Calculated properties

Compound & Space group & System & Theory & Remark & Result & experiment \\
\hline
MnAl3 & I4/mmm & Pb on the Al site (site 1 of 2), 1-in-27 replacement & HSE06 hybrid DFT & doubtful: it includes the strain energy of another functional's geometry & ΔE_sub 1.51 eV & - \\
Mg3TaIr4 & P4/mmm & Ni on the Ir site, 1-in-16 replacement & r2SCAN meta-GGA & doubtful: it includes the strain energy of another functional's geometry & ΔE_sub 0.87 eV & - \\
LaPd2Sn2 & C2/m & (100) surface, 8.4 Å film & r2SCAN meta-GGA & - & E_surf 1.11 J m⁻² & - \\
ZrTi3V8 & P3m1 & Mg substituting for Ti (next to 1 Ti, 12 V and 3 Zr), 1 in 9 & HSE06 hybrid DFT & - & ΔE_sub 0.07 eV & - \\
Zr3Ti2Ag(110) surface & P4/mmm & 8.7 Å thick layer & r2SCAN+SOC & doubtful: it includes the strain energy of another functional's geometry & E_surf 1.66 J m⁻² & - \\
Cr4SnS8(001) surface & F-43m & 5.0 Å thick layer & HSEsol & - & net magnetization 0.92 μB/atom & - \\
HfIrAl2(010) surface & Cmcm & 9.6 Å thick layer & rev-vdW-DF2 & doubtful: it includes the strain energy of another functional's geometry & E_surf 2.12 J m⁻² & - \\
CaRuPtSi2 & I-4m2 & Ge on the Si site, 1-in-10 replacement & rev-vdW-DF2 & - & N(E) within ~0.4 eV of E_F 0.353 states/eV per atom & - \\
Au2Pd3Sn2 & C2/m & - & r2SCAN meta-GGA & - & formation energy per atom -0.31 eV/atom & - \\
pyrochlore calcium pyroniobate & - & Mo on the Nb site, 1-in-8 replacement & B3LYP & doubtful & calculated largest gap near E_F 1.924 eV & undoped Ca2Nb2O7 (phase not stated): band gap 4.3 eV (powder) \\
Ba2ThS6 & P42/nmc & - & HSE06 hybrid DFT & - & mean atomic volume 27.2 Å³/atom & volume 26.68 Å³/atom (100 K, diffraction) \\
FeSi-type PtAl(001) surface & - & 7.3 Å thick layer & vdW-DF2 & doubtful: it includes the strain energy of another functional's geometry & E_surf 1.00 J m⁻² & - \\